DFT results

Task: estimate the r²SCAN result for Cd$_{2}$MnI$_{5}$Cl (Cm).
Answer: computed band gap 2.2 eV

Q: What does HSE12 give for ordered In$_{0.5}$Al$_{0.5}$P$_{0.25}$As$_{0.75}$ (P$\bar{4}$m2) ((110)-plane biaxial strain: +2%)?
A: The computed band gap is 1.7 eV.

Task: estimate the r²SCAN result for WRuAl$_{2}$ (I4/mmm) (fixed WRuNi$_{2}$ cell).
Answer: computed band gap 0.0 eV

Q: What does HSE06 give for Ni$_{5}$BiTe$_{2}$ (I4/mmm)?
A: The computed band gap is 0.0 eV.

Task: estimate the HSE06 result for K2AlH5 (P4/mmm).
Answer: computed band gap 3.3 eV

Q: What does r2SCANh give for CuInAl$_{4}$O$_{8}$ (F$\bar{4}$3m)?
A: The computed band gap is 1.2 eV.

Q: What does DD-r2SCANH give for zirconium germanate (ZrGeO$_{4}$) (Cmmm) (-2.25% [100] uniaxial strain, lateral dimensions fixed)?
A: The computed band gap is 4.0 eV.

Q: What does vdW-DF2 give for ordered Ba$_{0.8}$Ca$_{0.2}$Te (I4/mmm)?
A: The computed band gap is 1.6 eV.

Q: What does OFR2 give for iridium monosilicide (IrSi) (P4/nmm)?
A: The computed band gap is 0.0 eV.

Task: estimate the HSE06 result for TaNb$_{2}$Sb$_{3}$ (Imm2) (pressure: 1.5 GPa).
Answer: computed band gap 0.0 eV

Q: What does r²SCAN give for fluorite-type strontium chloride (Fm$\bar{3}$m) (-2.4% [110] uniaxial strain, lateral dimensions fixed)?
A: The computed band gap is 5.9 eV.
In the lab, unstrained SrCl2 (Fm-3m) shows a band gap of 7.5 eV.

Task: estimate the HSE06 result for AgZnSbO$_{4}$ (I$\bar{4}$) (fixed AgZnPO$_{4}$ cell).
Answer: computed band gap 1.8 eV

Q: What does r2SCAN+D3(BJ) give for SiSSe (Cmmm)?
A: The computed band gap is 2.4 eV.

Q: What does PBEsol+SOC give for LuY2Cu (P4/mmm) (on the lattice of LaY2Cu)?
A: The computed band gap is 0.0 eV.

Q: What does r2SCANh give for Cs2TiBr6 (Fm-3m)?
A: The computed band gap is 2.6 eV.
Measurements on it find an optical gap of 1.9 eV (powder, diffuse reflectance).

Q: What does DD-r2SCANH give for magnesium orthogermanate (Mg$_{2}$GeO$_{4}$) (P$\bar{3}$m1)?
A: The computed band gap is 7.4 eV.
Experiment gives Mg2GeO4 (spinel, Fd-3m) an optical gap of 5.1 eV (film, spectroscopic ellipsometry).

Task: estimate the PBE0 result for InGa3As4 (Pm).
Answer: computed band gap 1.5 eV
Experiment gives In0.25Ga0.75As (alloy, F-43m) a band gap of 1.18 eV (film, strained on GaAs, optical measurement).

Task: estimate the HSE06 result for w-boron nitride (P6$_{3}$mc) (+0.75% [11$\bar{2}$0]/[1$\bar{1}$00] shear strain).
Answer: computed band gap 6.5 eV
Measurements on unstrained BN (hexagonal, P63/mmc) find a band gap of 6.0 eV (direct).

Q: What does HSE06 give for Cs2LiAlCl6 (Fm-3m) (+2.25% biaxial strain in the (111) plane)?
A: The computed band gap is 5.2 eV.

Q: What does HSE06 give for ordered Sn$_{0.125}$Si$_{0.875}$ (Pmm2)?
A: The computed band gap is 0.9 eV.

Q: What does PBEsol give for CdZn4S2Se3 (R3m)?
A: The computed band gap is 1.2 eV.

Q: What does M06-SX give for AlGa$_{2}$NO$_{7}$ (Cm)?
A: The computed band gap is 4.8 eV.

Q: What does HSE06 give for ZnHfBi (P4/nmm)?
A: The computed band gap is 0.0 eV.

Q: What does TASK give for ordered Cd$_{0.8}$Zn$_{0.2}$Te (R3m)?
A: The computed band gap is 1.9 eV.
Measurements on Cd0.8Zn0.2Te (alloy, F-43m) find an optical gap of 1.57 eV (300 K, transmission cut-on energy, optical transmission).